[AM05] rutile SnO2: conduction-band effective mass = 0.14 m0; vs observed: electron mass = 0.3 m_e (density-of-states)
[r2SCAN] wurtzite ZnS: conduction-band effective mass = 0.20 m0; vs observed: electron mass = 0.28 m_e (experimental value quoted from Madelung's 1992 compilation)
[r2SCAN+D3(BJ)] MgZnO2 (P-6m2), biaxially strained by -3% in the (0001) plane, cell otherwise fixed: conduction-band effective mass = 0.29 m0
[PBEsol] AlBPSb (P3m1), at a pressure of 6 GPa (remark: doubtful): conduction-band effective mass = 0.26 m0
[PBE] zinc-blende GaP (F-43m), at 1.5 GPa: conduction-band effective mass = 0.32 m0; vs observed: GaP (zincblende, F-43m) at ambient pressure: electron mass = 0.35 m_e
[PBEsol] InAl2BN4 (P-42m), ε_[001] = +1%, uniaxial: conduction-band effective mass = 0.27 m0
[PBEsol] KO3Cl phase II (R3m): conduction-band effective mass = 1.13 m0
[PBEsol] 3C-SiC: conduction-band effective mass = 0.29 m0; vs observed: electron mass = 0.31 m_e (zincblende)
[WC] zinc-blende CdTe, biaxially strained by -1.2% in the (001) plane: conduction-band effective mass = 0.05 m0; vs observed: unstrained CdTe (zincblende, F-43m): electron mass = 0.11 m_e (300 K)
[r2SCAN] GaBPSb (P3m1): conduction-band effective mass = 0.30 m0
[RPBE] Ca3NSb (Pm-3m), +1.6% uniaxial strain along [001]: conduction-band effective mass = 0.19 m0
[PBEsol] Al4PAs3 (R3m): conduction-band effective mass = 0.32 m0
[PBEsol] zinc-blende InP (F-43m), at 6 GPa: conduction-band effective mass = 0.07 m0; vs observed: InP (zincblende, F-43m) at ambient pressure: electron mass = 0.077 m_e (300 K)
[r2SCAN+D3(BJ)] Cu4I3Cl (P-43m): conduction-band effective mass = 0.22 m0
[GLLB-SC] delafossite AgInO2 (R-3m), +1.2% biaxial strain in the (0001) plane: conduction-band effective mass = 0.34 m0
[r2SCAN] HfSiC2 (R3m), +2.4% biaxial strain in the (0001) plane, other dimensions held (remark: doubtful): conduction-band effective mass = 0.71 m0